DFT (PBEsol) run on BaCaZnP2 (Cmc21), (100) surface, 8.3 Å film finished: calculated direct band gap = 0.926 eV
HSE06 hybrid DFT run on SiGe (P4122), (001) surface, 12.5 Å film, hydrogen-capped finished: calculated direct band gap = 1.679 eV
r2SCAN+rVV10 run on Sr2CdO3(10-10) (P-3m1, no. 164), 6.1 Å thick layer (remark: doubtful: the cells may differ in a second way, such as a distortion that only some of them made, so their differences needn't come from the stated change) finished: calculated direct band gap = 1.975 eV
HSE06 hybrid DFT run on scandium aluminate perovskite(100) (Pnma, no. 62), 7.8 Å thick layer finished: calculated direct band gap = 4.815 eV
HSE06 hybrid DFT run on CsAcS2(11-20) (R-3m, no. 166), 6.6 Å thick layer finished: calculated direct band gap = 2.611 eV
HSEsol run on strontium metatantalate(010) (C2/m, no. 12), 7.7 Å thick layer finished: calculated direct band gap = 5.246 eV; vs measured: bulk SrTa2O6 (orthorhombic, Pnma): band gap = 4.4 eV
HSEsol run on dicopper tin trisulfide(010) (Imm2, no. 44), 5.7 Å thick layer finished: calculated direct band gap = 1.468 eV
HSE06 hybrid DFT run on K2CaBr4, slab cut parallel to the (100) plane, around 12 Å in thickness, indices relative to the ordered structure's axes, outermost Br exchanged for Cl finished: calculated direct band gap = 5.334 eV
DFT (PBEsol) run on Ti3AsSe3(0001) (P6_3/m, no. 176), 7.0 Å thick layer (remark: doubtful: the gap is so narrow that the bands may be crossed or inverted) finished: calculated direct band gap = 0.047 eV
WC run on silver chloride(11-20) (R3m, no. 160), 6.3 Å thick layer finished: calculated direct band gap = 2.086 eV; vs measured: bulk AgCl (Fm-3m): smallest direct gap = 5.1 eV (roughly, at an unstated temperature, from the absorption edge)
HISS run on BaMg2Bi2(101) (I4/mmm, no. 139), 8.8 Å thick layer finished: calculated direct band gap = 1.437 eV
r2SCAN meta-GGA run on Zn3Se2Te(100) (I-4m2, no. 119), 8.2 Å thick layer finished: calculated direct band gap = 2.087 eV
HISS run on Hf2PtS3Se3 (Cm, no. 8), 2D form, layer number N = 1 finished: calculated direct band gap = 1.985 eV, hole effective mass (harmonic mean over directions) = 0.351 mₑ
HSEsol+SOC run on CaY2Se4(110) (Imma, no. 74), 8.7 Å thick layer finished: calculated direct band gap = 2.378 eV
HSE06 hybrid DFT run on HfNH(110) (F-43m, no. 216), 10.4 Å thick layer finished: calculated direct band gap = 2.823 eV
HSE06 hybrid DFT run on sodium gallate(110) (I-42d, no. 122), 5.5 Å thick layer finished: calculated direct band gap = 3.993 eV